r2SCAN run on HfGe₂Si₃N₈ (C2/m) finished: cell parameter a = 10.01 Å, lattice parameter b = 5.749 Å, c-axis lattice parameter = 5.782 Å
r2SCAN run on Nb₂AsP (C2), substitutional Sb impurity at the P site (site 2 of 2), 1/9 substitution finished: cell parameter a = 4.845 Å, lattice parameter b = 11.64 Å, c-axis lattice parameter = 7.657 Å, average of the 6 shortest interatomic distances from the doping site = 2.704 Å, relative change in volume per atom = 1.700 %
r2SCAN run on IrNbSr (P4/nmm), substitutional W impurity at the Nb site, 1/8 substitution finished: cell parameter a = 4.552 Å, c-axis lattice parameter = 7.352 Å, average of the 4 shortest interatomic distances from the doping site = 2.520 Å, relative change in volume per atom = -0.314 %
r2SCAN run on ZnCo₂RhSc₄ (R3̄m), substitutional Ir impurity at the Co site, with 25% iridium finished: cell parameter a = 4.547 Å, c-axis lattice parameter = 22.41 Å, average of the 14 shortest interatomic distances from the doping site = 2.987 Å, relative change in volume per atom = 0.480 %
r2SCAN run on zinc-blende GaAs (F4̄3m), substitutional Mo impurity at the Ga site, 1/16 substitution finished: cell parameter a = 5.675 Å, average of the 4 shortest interatomic distances from the doping site = 2.448 Å, relative change in volume per atom = 0.414 %
r2SCAN run on SrRaS₂ (R3̄m), substitutional Se impurity at the S site, 1/14 substitution finished: cell parameter a = 4.477 Å, c-axis lattice parameter = 22.11 Å, average of the 6 shortest interatomic distances from the doping site = 3.227 Å, relative change in volume per atom = 0.790 %
PBEsol run on Ir₅Cr (Cmmm), substitutional Mn impurity at the Cr site, 1/6 substitution finished: cell parameter a = 3.793 Å, lattice parameter b = 11.35 Å, c-axis lattice parameter = 3.799 Å, average of the 12 shortest interatomic distances from the doping site = 2.675 Å, relative change in volume per atom = 0.017 %
r2SCAN run on Rh₃Nb (Pm3̄m) finished: cell parameter a = 3.869 Å, crystallographic density D_x = 11.51 g/cm3, mean NN distance = 2.736 Å, average distance from Nb to its 12 nearest neighbors = 2.736 Å [lab value: a = 3.865 Å (diffraction)]
r2SCAN run on ZnCdGe₂O₆ (C2/c) finished: cell parameter a = 10.09 Å, lattice parameter b = 9.828 Å, c-axis lattice parameter = 5.646 Å, crystallographic density D_x = 5.303 g/cm3, mean NN distance = 1.817 Å, lattice parameter β (conventional cell) = 110.4 degrees
r2SCAN run on AgCu2TiS4 (I-42m), Br substituting for S, 1 in 16 finished: cell parameter a = 5.470 Å, c-axis lattice parameter = 10.72 Å, average of the 4 shortest interatomic distances from the doping site = 2.811 Å, relative change in volume per atom = 1.686 %
r2SCAN run on GaIn₃Sb₄ (Cm) finished: cell parameter a = 7.906 Å, lattice parameter b = 4.567 Å, c-axis lattice parameter = 29.96 Å
PBEsol run on AlCuEr (P6̄2m) finished: cell parameter a = 6.937 Å, c-axis lattice parameter = 3.961 Å, crystallographic density D_x = 7.779 g/cm3, mean NN distance = 2.701 Å, shortest interatomic distance = 2.566 Å [lab value: a = 6.975, c = 4.003 Å (Fe2P type)]
r2SCAN+D3(BJ) run on MgSnO2 (Fmm2), Na substituting for Mg (site 1 of 2), 8.33% Na finished: cell parameter a = 5.416 Å, lattice parameter b = 16.19 Å, c-axis lattice parameter = 9.221 Å, average of the 4 shortest interatomic distances from the doping site = 2.231 Å, relative change in volume per atom = 1.092 %
r2SCAN run on InAu₃Y₃Mg₂ (Cm), substitutional Ga impurity at the Au site (next to 2 In, 4 Mg and 3 Y), 1/9 substitution finished: cell parameter a = 7.665 Å, lattice parameter b = 13.22 Å, c-axis lattice parameter = 4.025 Å, average of the 9 shortest interatomic distances from the doping site = 2.906 Å, relative change in volume per atom = -0.033 %
PBEsol run on Ni₅Pt₂Fe₃ (P4/mmm), substitutional Al impurity at the Ni site (site 2 of 3), with 5% aluminum finished: cell parameter a = 2.585 Å, c-axis lattice parameter = 17.67 Å, average of the 12 shortest interatomic distances from the doping site = 2.586 Å, relative change in volume per atom = 0.559 %
rVV10 run on ErHCl (R3̄m) finished: cell parameter a = 3.806 Å, c-axis lattice parameter = 27.14 Å, crystallographic density D_x = 5.963 g/cm3, mean NN distance = 2.399 Å, average interlayer distance d = 9.045 Å [lab value: a = 3.705, c = 27.188 Å (diffraction)]
r2SCAN run on CaZn4Al2 (I4/mmm), Cd substituting for Al, 1 in 8 finished: cell parameter a = 6.807 Å, c-axis lattice parameter = 5.203 Å, average of the 10 shortest interatomic distances from the doping site = 2.832 Å, relative change in volume per atom = 1.211 %
r2SCAN run on MoW₃TaN₅ (P3m1), substitutional O impurity at the N site (site 1 of 5), 1/20 substitution finished: cell parameter a = 2.878 Å, c-axis lattice parameter = 14.49 Å, average of the 6 shortest interatomic distances from the doping site = 2.312 Å, relative change in volume per atom = 0.897 %
HSE06 run on BiTaO4 (P-1), Cr substituting for Bi (site 1 of 2), 1 in 4 finished: cell parameter a = 5.410 Å, lattice parameter b = 7.558 Å, c-axis lattice parameter = 7.674 Å, average of the 7 shortest interatomic distances from the doping site = 2.235 Å, relative change in volume per atom = -6.363 %
r2SCAN run on Al₃Cu₂ (P3̄m1), substitutional Cd impurity at the Cu site, 1/12 substitution finished: cell parameter a = 4.133 Å, c-axis lattice parameter = 5.069 Å, average of the 11 shortest interatomic distances from the doping site = 2.752 Å, relative change in volume per atom = 3.065 %
r2SCAN run on Y3SnTe2 (C2/m), Zr substituting for Y (site 2 of 2), 1 in 15 finished: cell parameter a = 7.551 Å, lattice parameter b = 13.15 Å, c-axis lattice parameter = 4.375 Å, average of the 6 shortest interatomic distances from the doping site = 3.014 Å, relative change in volume per atom = -1.190 %
r2SCAN run on GaAlFe₄Ti₂ (Pmma), substitutional Hf impurity at the Ti site (14-fold site), with 25% hafnium (remark: doubtful: the cells may be in different spin or electronic states, so their differences needn't come from the stated change) finished: cell parameter a = 4.410 Å, lattice parameter b = 5.561 Å, c-axis lattice parameter = 8.835 Å, average of the 14 shortest interatomic distances from the doping site = 2.833 Å, relative change in volume per atom = 7.758 %
r2SCAN run on MgTaPd6 (P4/mmm), Mn substituting for Mg, 1 in 4 finished: cell parameter a = 3.938 Å, c-axis lattice parameter = 7.821 Å, average of the 12 shortest interatomic distances from the doping site = 2.792 Å, relative change in volume per atom = -0.202 %
HSE06 run on Zn₄STe₃ (Amm2) finished: cell parameter a = 4.224 Å, lattice parameter b = 8.452 Å, c-axis lattice parameter = 11.93 Å